Calculated properties

crystal, space group, case, method, atomic volume [Å³/atom], experiment
Si4 Ta5 Ti1 Zr2, #35, -2% [010] uniaxial strain, PBEsol, 16.2, -
Ni2 Sn1, #194, -, r²SCAN, 13.6, -
In3GaSe4, I-42m, -, LDA, 24.5, -
HfNbCl6, Fm-3m, -, SevenNet-0 (machine-learned potential), 30.2, -
Al1 Ga3 P4, #25, -3% [001] uniaxial strain, GFN1-xTB (tight binding), 22.0, -
low quartz (SiO₂), -, -, AM05, 12.5, volume 12.54 Å³/atom (diffraction)
Hf1 O8 Ti1 Zr2, #8, -1.2% [100] uniaxial strain, SevenNet-0 (machine-learned potential), 13.9, -
TaNb3P4, C2, +2% uniaxial strain along [100], PBEsol, 15.7, -
CaTa2O6, P42/mnm, -, PET-OMat-S (machine-learned potential), 12.9, CaTa2O6 (Pnma): volume 12.41 Å³/atom (diffraction)
Pb2 S2 Se1 Sn2 Te1, #25, (001) plane strained biaxially by +3%, PET-MAD-S 1.6 (machine-learned potential), 30.7, -
B2 AlRh, -, -, r²SCAN+rVV10, 13.1, -
CdCr₂S₄ thiospinel, -, -, LDA+U, 18.5, volume 19.05 Å³/atom (diffraction)
CuPt-ordered GaAlAs₂, #160, -, PBE, 23.7, -
Ag9Au5, P3m1, -, PBEsol, 16.8, -
Ag3 Zn1, #221, -, PW91, 17.1, -
Hg1 Se1 Te2 Zn2, #119, -, PBEsol, 28.1, -
CoCu3, R-3m, -4.5% biaxial strain in the (11-20) plane, vdW-DF2, 12.1, -
Mg1 O1, -, -, PBEsol, 9.4, "volume 9.35 Å³/atom (300 K, diffraction)"
Hf3 N5 Ti2, #166, (0001) plane strained biaxially by -0.8%, PBE, 10.8, -
Ge1 O3 Si1, #221, -, PBEsol, 9.2, -
hexagonal close-packed Zr, -, -, r²SCAN, 23.5, volume 23.28 Å³/atom (diffraction)
Pt1 Si1, #198, -, PBE, 15.3, Pt1 Si1 (Pnma): volume 14.95 Å³/atom (diffraction)
BaSrTi2O6, P4/mmm, +1.2% uniaxial strain along [100], rigid-ion Morse (force field), 12.5, -
simple cubic Sn, -, -, PET-OMat-S (machine-learned potential), 29.4, "Sn (I41/amd): volume 27.06 Å³/atom (298 K, diffraction)"